Q: What does GGA-PBEsol give for chalcopyrite CdSnSb2?
A: The ρ is 5.748 g/cm^3, the nearest-neighbor distance averaged over all atoms is 2.806 Å, the lattice constant a is 6.519 Å, the lattice parameter c is 12.90 Å and the ⟨d⟩ from the Sb site to its 4 NNs is 2.813 Å.

Task: estimate the GGA-PBE result for In1 N1 (space group P63/mmc, #194).
Answer: ρ 7.955 g/cm^3, nearest-neighbor distance averaged over all atoms 2.380 Å, lattice constant a 3.299 Å, lattice parameter c 5.707 Å and shortest interatomic distance involving In 2.380 Å
In experiments on In1 N1 (P63mc), the density is 6.88 g/cm³.

Q: What does GGA-PBE give for Nb1 O4 Ti1 (space group I-4m2, #119)?
A: The ρ is 4.508 g/cm^3, the nearest-neighbor distance averaged over all atoms is 2.006 Å, the lattice constant a is 3.925 Å, the lattice parameter c is 9.791 Å and the ⟨d⟩ from the Nb site to its 6 NNs is 2.011 Å.

Task: estimate the PBE+D3(BJ) result for S1 Zn1 (space group P63/mmc, #194) (initial structure: NiAs type).
Answer: ρ 5.009 g/cm^3, nearest-neighbor distance averaged over all atoms 2.528 Å, lattice constant a 3.574 Å, lattice parameter c 5.842 Å and shortest interatomic distance involving Zn 2.528 Å
In experiments on S1 Zn1 (α, wurtzite, P63mc), the density is 4.08 g/cm³.

Q: What does GGA-PBE give for As1 Ga1 In1 P1 (space group P1, #1)?
A: The ρ is 4.827 g/cm^3, the nearest-neighbor distance averaged over all atoms is 2.475 Å, the lattice constant a is 7.938 Å, the b-axis length is 7.941 Å and the lattice parameter c is 8.256 Å.

Task: estimate the GGA-PBE result for Lu1 O3 Y1 (space group P3m1, #156).
Answer: ρ 7.833 g/cm^3, nearest-neighbor distance averaged over all atoms 2.246 Å, lattice constant a 3.618 Å, lattice parameter c 5.834 Å and ⟨d⟩ from the Y site to its 7 NNs 2.367 Å

Task: estimate the PBE+D3(BJ) result for B2 Br8 Mg1 (space group P-3m1, #164) (2 GPa).
Answer: ρ 4.188 g/cm^3, nearest-neighbor distance averaged over all atoms 2.066 Å, shortest bond length from Br to its first coordination sphere 1.941 Å, maximum first-shell bond length around bromine 2.052 Å and volume change -18.39 %

Q: What does GGA-PBEsol give for β-Si3N4 (space group P63/m)?
A: The ρ is 3.177 g/cm^3, the nearest-neighbor distance averaged over all atoms is 1.737 Å, the lattice constant a is 7.627 Å, the lattice parameter c is 2.911 Å and the shortest interatomic distance involving Si is 1.734 Å.
In the lab, it shows a density of 3.2 g/cm³ (β, whisker) and a = 7.607, c = 2.911 Å (β, ceramic, sintered with BeO and MgO additions, X-ray diffraction).

Q: What does GGA-PBEsol give for Mg7 S1 Se6 (space group Imm2, #44)?
A: The ρ is 3.132 g/cm^3, the nearest-neighbor distance averaged over all atoms is 2.535 Å, the lattice constant a is 4.169 Å, the b-axis length is 29.21 Å, the lattice parameter c is 5.887 Å and the ⟨d⟩ from the Mg site to its 4 NNs is 2.553 Å.

Task: estimate the GGA-PBEsol result for Cr1 Mo1 N2 (space group P-3m1, #164).
Answer: ρ 8.249 g/cm^3, nearest-neighbor distance averaged over all atoms 2.052 Å, lattice constant a 2.764 Å, lattice parameter c 5.353 Å and ⟨d⟩ from the Cr site to its 6 NNs 2.020 Å

Task: estimate the GGA-PBEsol result for Cu2 Hg1 S4 Ti1 (space group I-42m, #121).
Answer: ρ 5.321 g/cm^3, nearest-neighbor distance averaged over all atoms 2.308 Å, lattice constant a 5.425 Å, lattice parameter c 10.68 Å and ⟨d⟩ from the Ti site to its 4 NNs 2.286 Å

Q: What does GGA-PBEsol give for Al2 Ba1 (space group Fd-3m, #227)?
A: The ρ is 4.300 g/cm^3, the nearest-neighbor distance averaged over all atoms is 3.138 Å, the lattice constant a is 8.392 Å and the ⟨d⟩ from the Ba site to its 16 NNs is 3.518 Å.
Measurements on Al2 Ba1 (Fd-3m) find a = 8.702 Å.

Task: estimate the PBE+D3(BJ) result for Sn3 Te8 Ti1 (space group P-3m1, #164).
Answer: ρ 6.764 g/cm^3, nearest-neighbor distance averaged over all atoms 2.932 Å, lattice constant a 4.030 Å, lattice parameter c 24.87 Å and ⟨d⟩ from the Te site to its 3 NNs 2.936 Å

Task: estimate the GGA-PBE result for B1 Nb4 P1 Se2 (space group P-3m1, #164).
Answer: ρ 7.173 g/cm^3, nearest-neighbor distance averaged over all atoms 2.456 Å, lattice constant a 3.530 Å, lattice parameter c 12.26 Å and ⟨d⟩ from the Se site to its 6 NNs 2.769 Å

Q: What does GGA-PBE give for InCuAl2O4 (space group P-6m2)?
A: The ρ is 5.492 g/cm^3, the nearest-neighbor distance averaged over all atoms is 1.960 Å, the lattice constant a is 2.911 Å, the lattice parameter c is 12.21 Å and the ⟨d⟩ from the Al site to its 6 NNs is 1.939 Å.

Task: estimate the GGA-PBE result for O2 Si1 (space group P6222, #180).
Answer: ρ 2.374 g/cm^3, nearest-neighbor distance averaged over all atoms 1.623 Å, lattice constant a 5.106 Å, lattice parameter c 5.585 Å and shortest interatomic distance involving Si 1.623 Å
In the lab, it shows a density of 2.53 g/cm³ (β-quartz, high-temperature phase) and a = 4.99, c = 5.45 Å (β-quartz, high-temperature form).

Task: estimate the r²SCAN result for Cd2 Se1 Te1 (space group P4/mmm, #123).
Answer: ρ 6.974 g/cm^3, nearest-neighbor distance averaged over all atoms 2.949 Å, lattice constant a 4.170 Å, lattice parameter c 5.908 Å and ⟨d⟩ from the Cd site to its 6 NNs 2.950 Å

Q: What does GGA-PBE give for Al1 Ni6 Si1 (space group P4/mmm, #123)?
A: The ρ is 7.644 g/cm^3, the nearest-neighbor distance averaged over all atoms is 2.474 Å, the lattice constant a is 3.540 Å, the lattice parameter c is 7.060 Å and the ⟨d⟩ from the Si site to its 12 NNs is 2.477 Å.

Q: What does GGA-PBE give for Al2 As1 Ga2 Sb3 (space group R3m, #160)?
A: The ρ is 4.608 g/cm^3, the nearest-neighbor distance averaged over all atoms is 2.613 Å, the lattice constant a is 4.328 Å, the lattice parameter c is 42.23 Å and the ⟨d⟩ from the Sb site to its 4 NNs is 2.672 Å.

Task: estimate the GGA-PBE result for InGaN2 (space group P3m1).
Answer: ρ 6.345 g/cm^3, nearest-neighbor distance averaged over all atoms 2.034 Å, lattice constant a 3.398 Å, lattice parameter c 11.12 Å and ⟨d⟩ from the N site to its 4 NNs 2.085 Å

Task: estimate the GGA-PBE result for β-GeTe.
Answer: ρ 6.126 g/cm^3, nearest-neighbor distance averaged over all atoms 3.005 Å, lattice constant a 6.010 Å and ⟨d⟩ from the Te site to its 6 NNs 3.005 Å
As measured, it has a density of 6.19 g/cm³ (β, cubic) and a = 6 Å (cubic rock-salt).

Task: estimate the r²SCAN result for Mo1 Si4 Ti2 Zr1 (space group Pmm2, #25).
Answer: ρ 5.222 g/cm^3, nearest-neighbor distance averaged over all atoms 2.567 Å, lattice constant a 3.586 Å, b-axis length 7.384 Å, lattice parameter c 4.747 Å and ⟨d⟩ from the Zr site to its 12 NNs 2.898 Å

Q: What does GGA-PBEsol give for O6 Se1 W1 (space group P4/mmm, #123)?
A: The ρ is 5.689 g/cm^3, the nearest-neighbor distance averaged over all atoms is 1.856 Å, the lattice constant a is 3.758 Å, the lattice parameter c is 7.417 Å and the ⟨d⟩ from the Se site to its 6 NNs is 1.858 Å.

Task: estimate the GGA-PBEsol result for Ge1 Si9 (space group I-4m2, #119).
Answer: ρ 2.662 g/cm^3, nearest-neighbor distance averaged over all atoms 2.359 Å, lattice constant a 3.859 Å, lattice parameter c 27.27 Å and ⟨d⟩ from the Ge site to its 4 NNs 2.386 Å

Task: estimate the LDA result for BaSrNb2O6 (space group Fm-3m) (+0.5% biaxial strain in the (001) plane).
Answer: ρ 6.457 g/cm^3, nearest-neighbor distance averaged over all atoms 2.176 Å, shortest bond length from Nb to its first coordination sphere 2.002 Å, maximum first-shell bond length around niobium 2.017 Å and lattice strain perpendicular to the (001) planes -0.268 %

Task: estimate the rev-vdW-DF2 result for C3 Si1 Sn6 (space group R3m, #160).
Answer: ρ 6.229 g/cm^3, nearest-neighbor distance averaged over all atoms 2.249 Å, lattice constant a 3.358 Å, lattice parameter c 63.57 Å and average Sn-site bond length (first coordination sphere) 2.316 Å

Q: What does GGA-PBEsol give for Na1 Ni4 Sc1 Si2 (space group P-6m2, #187)?
A: The ρ is 4.980 g/cm^3, the nearest-neighbor distance averaged over all atoms is 2.421 Å, the lattice constant a is 3.907 Å, the lattice parameter c is 9.052 Å and the ⟨d⟩ from the Sc site to its 14 NNs is 2.836 Å.

Q: What does GGA-PBE give for Ge1 S2 Sn1 (space group R-3m, #166)?
A: The ρ is 4.741 g/cm^3, the nearest-neighbor distance averaged over all atoms is 2.785 Å, the lattice constant a is 3.977 Å, the lattice parameter c is 19.60 Å and the ⟨d⟩ from the S site to its 6 NNs is 2.819 Å.

Q: What does GGA-PBE give for infinite-layer CaCoO2 (space group P4/mmm, #123)?
A: The ρ is 4.643 g/cm^3, the nearest-neighbor distance averaged over all atoms is 2.053 Å, the lattice constant a is 3.809 Å, the lattice parameter c is 3.230 Å and the ⟨d⟩ from the Co site to its 4 NNs is 1.904 Å.

Task: estimate the GGA-PBE result for C2 Cr1 Li1 O6 (space group R32, #155).
Answer: ρ 2.948 g/cm^3, nearest-neighbor distance averaged over all atoms 1.469 Å, lattice constant a 4.658 Å, lattice parameter c 16.09 Å and ⟨d⟩ from the Cr site to its 6 NNs 2.021 Å

Task: estimate the r²SCAN result for C4 Th1 Zn4 (space group I4/m, #87).
Answer: ρ 7.734 g/cm^3, nearest-neighbor distance averaged over all atoms 2.117 Å, lattice constant a 8.286 Å, lattice parameter c 3.387 Å and ⟨d⟩ from the Zn site to its 4 NNs 2.095 Å

Task: estimate the GGA-PBE result for NiSi2 (space group Fm-3m) (+1.2% biaxial strain in the (001) plane).
Answer: ρ 4.678 g/cm^3, nearest-neighbor distance averaged over all atoms 2.366 Å, shortest bond length from Si to its first coordination sphere 2.366 Å, maximum first-shell bond length around silicon 2.366 Å and lattice strain perpendicular to the (001) planes -1.657 %
Experimentally, unstrained NiSi2 (cubic, Fm-3m) has a density of 4.83 g/cm³ (298 K).